The (10-10) surface of hexagonal MgLiP in P-62m (slab thickness = 22.7 Å) was studied in HSE06@PBE, where its computed min. direct gap equals 1.391 eV.

monoclinic ordered GaSe0.875S0.125 in Cm was studied in DFT (LDA), where its computed min. direct gap equals 0.684 eV.

Within PBE+D3, the (110) surface of chalcopyrite AgGaS2 in I-42d (slab thickness = 6.1 Å) is found to have a computed min. direct gap of 2.047 eV. Experimentally, bulk AgGaS2 (I-42d) has a band gap of 2.64 eV (optical absorption edge).

The (110) surface of tetragonal ordered PbS0.5Se0.5 in P4mm (slab thickness = 9.2 Å) was studied in DFT-PBEsol, where its computed min. direct gap equals 0.724 eV. In experiments on bulk PbS0.5Se0.5 (alloy, Fm-3m), the band gap is 0.33 eV (300 K).